First-principles data

At the PBEsol+D3 level, cubic CsTlCl3 (space group Fm-3m) ([111] axis strained uniaxially by +1.5%) shows a theoretical min. direct gap of 1.111 eV. At the GGA-PBEsol level, Fe5Co3PtNi (space group Amm2) (biaxially strained by -2% in the (001) plane) shows a density of states within about 0.2 eV of the Fermi energy of 1.034 states/eV per atom, a DOS spin polarization near EF of -38.74 %, a maximum local spin moment of 2.576 μB, an E_strain of 5.276 meV atom⁻¹ and an average in-plane stress (tensile positive) of -4.087 GPa. At the SevenNet-l3i5 (machine-learned potential) level, B1 ScN (biaxially strained by +2% in the (001) plane) shows a mean atomic volume of 11.8 Å^3/atom. Experimentally, unstrained ScN (Fm-3m) has a volume of 10.94 Å³/atom (diffraction). According to r²SCAN, Pb3Ga8 (space group Immm) has a mean atomic volume of 22.5 Å^3/atom. According to HSE03, Pb4SnS4Te (space group R3m) ([010] axis strained uniaxially by +3%) has a theoretical E_gap of 0.25 eV. At the GGA-PBEsol level, Sn2GeSiO8 (space group P2/m) shows a min. optical phonon freq. at Γ (imag. as negative) of 124.5 cm-1, a mean clamped-ion dielectric constant of 4.336 and an isotropically averaged refractive index n(λ → ∞) of 2.082. At the HSE06@PBE level, alpha-quartz GeO2 (space group P3221) (pressurized to 3 GPa) shows a theoretical E_gap of 5.36 eV. As measured, GeO2 (hexagonal, quartz type, P3121) at ambient pressure has a band gap of 6.6 eV. At the GGA-PBEsol level, Cu7Al (space group R-3m) shows a density of states within about 0.2 eV of the Fermi energy of 0.305 states/eV per atom. According to GGA-PBEsol, ordered CdS0.8Te0.2 (space group R-3m) has a formation enthalpy of -0.46 eV/atom. According to SevenNet-l3i5 (machine-learned potential), Y2TiAlO6 (space group P4/mmm) has a formation enthalpy of -3.05 eV/atom. At the GGA-PBEsol level, anti-CdCl2-type Cs2O (space group R-3m) (-0.75% biaxial strain in the (0001) plane) (remark: without LO-TO splitting) shows a highest optical phonon frequency at Γ of 292 cm-1. According to PET-MAD-S 1.6 (machine-learned potential), TaNb5N6 (space group C2/m) has a formation enthalpy of -1.17 eV/atom.